DFT results

Within r²SCAN, IrNi2Cr (#139) is found to have a ΔE_f of -0.04 eV per atom.
Within r²SCAN, Co2CuGe3 (Cmmm) is found to have a calculated band gap of 0.00 eV.
Within r²SCAN, Mg3ScN3 (Pnma) is found to have a net spin moment of 0.00 μ_B/atom.
In experiments on CuSiO3 (R-3), the volume is 15.50 Å³/atom (diffraction). CuSiO3 (copper metasilicate) (#189) was studied in r2SCAN+U+rVV10, where its average volume per atom equals 12.7 Å3/atom.
Ni2Mn5VTi2Zr2 (#8) was studied in r²SCAN, where its net spin moment equals 0.77 μ_B/atom.
Within r²SCAN, the (3 1 1) facet of Ga6CdGeAs8 (#216) is found to have a specific surface energy of 0.75 J/m2.
TlRb2CsAt4 (#123) was studied in HSE, where its calculated band gap equals 2.89 eV.
Within r2SCAN+U, Na2MnO4 (sodium manganate) (#63) is found to have a G of 20 GPa and a Young's modulus (Y) of 52 GPa.
HfNiY3N5 (#12) was studied in r²SCAN (remark: the magnetic order is undecided), where its maximum on-site magnetic moment equals 0.16 μ_B, its saturation magnetization equals 0.02 T and its abs(P(E_F)) equals 24 %.
Within r²SCAN, the (111) surface of L12 CrPt3 (Pm-3m) is found to have a work function of 5.23 eV.
Within BEEF-vdW, PbLa5Si2O (#140) (compare: elements) is found to have a formation energy calculated with the BEEF-vdW functional of -1.168 eV per atom and a standard deviation σ_BEEF of the formation energy E_f of 0.101 eV per atom.
SrSiF6 (strontium hexafluorosilicate) (#166) was studied in r²SCAN, where its calculated band gap equals 8.68 eV.
Within r²SCAN, GaMnSi (#51) is found to have a volumetric mass density of 6.05 g/cm3, a decomposition energy (negative if stable) of 58 meV per atom, a cohesive energy per atom of 3.75 eV per atom and a total DOS at the Fermi energy of 0.31 per eV per atom.
Within r²SCAN, FeSrBa2N3 (#6) is found to have an average volume per atom of 21.5 Å3/atom.
Within BEEF-vdW against the same mixture relaxed again, Al4CaAs4S (#156) (compare: mixture) is found to have a reaction energy for formation from competing phases with the BEEF-vdW functional of 49 meV per atom.
Within G₀W₀@r2SCAN, HgCsF2 (#129) is found to have a smallest direct quasiparticle gap from G0W0 on top of r2SCAN of 2.69 eV and a r2SCAN-based G0W0 direct–fundamental gap difference of 0.44 eV.
Within r²SCAN, Pd3Ni2B (#212) is found to have a ΔE_f of -0.04 eV per atom.
AlK2SiB6 (#160) was studied in r²SCAN, where its G equals 56.4 GPa and its Young's modulus (Y) equals 131 GPa.
Within r²SCAN, the (10-13) facet of GaMn3NbHf (#186) is found to have a specific surface energy of 2.18 J/m2.
Within r2SCAN+U, NiZnSrO3 (#47) is found to have a net spin moment of 0.00 μ_B/atom.
Experiment gives PtMg (P213) a formation enthalpy of -157 kJ/mol (give or take 0.022, at 298 K, by solution calorimetry). PtMg (#198) was studied in r²SCAN, where its ΔE_f equals -0.75 eV per atom.
Within r2SCAN+rVV10, SnMoO5 (P21/c) is found to have a net spin moment of 0.00 μ_B/atom.
Within r2SCAN+U, Co13Cu5O24 (#5) is found to have a maximum on-site magnetic moment of 2.46 μ_B, a saturation magnetization of 0.00 T and an E(lowest non-FM order) − E(FM) of -9 meV per magnetic atom.
MoCuS2 (#11) was studied in r2SCAN+rVV10, where its volumetric mass density equals 5.71 g/cm3, its decomposition energy (negative if stable) equals 77 meV per atom, its cohesive energy per atom equals 4.74 eV per atom and its total DOS at the Fermi energy equals 0.14 per eV per atom.
V2MgS3 (#167) (double counting: following, bands: pbesol, kelvin: 600) was studied in PBEsol+DMFT at 600 K, paramagnetic, where its E_g (DMFT, paramagnetic) equals 1.2 eV, its largest long-lived local moment of the paramagnet along a single axis from dynamical mean-field theory equals 2.82 μ_B and its max. local √⟨m_z²⟩ (DMFT) equals 2.99 μ_B.
Within r²SCAN, Hf2GeN4 (#65) is found to have an average volume per atom of 12.2 Å3/atom.
Within r2SCAN+U, TcCrNa2O6 (#14) is found to have a ΔE_f of -1.93 eV per atom.
Within r2SCAN+U, V2ZrO5 (#62) is found to have an average volume per atom of 10.3 Å3/atom.
Within r2SCAN+U+rVV10, TiPtSF6 (#2) is found to have a ΔE_f of -2.51 eV per atom.
Within r2SCAN+rVV10, SnZrMgO4 (#14) is found to have a volumetric mass density of 5.28 g/cm3, a decomposition energy (negative if stable) of 79 meV per atom and a cohesive energy per atom of 6.07 eV per atom.
Within r2SCAN+rVV10, CrAlGeSe5 (#13) (remark: the magnetic order is undecided) is found to have a net spin moment of 0.00 μ_B/atom.
Within r²SCAN, the (1 0 0) facet of LiLuN4O12 (#82) is found to have a specific surface energy of 0.07 J/m2.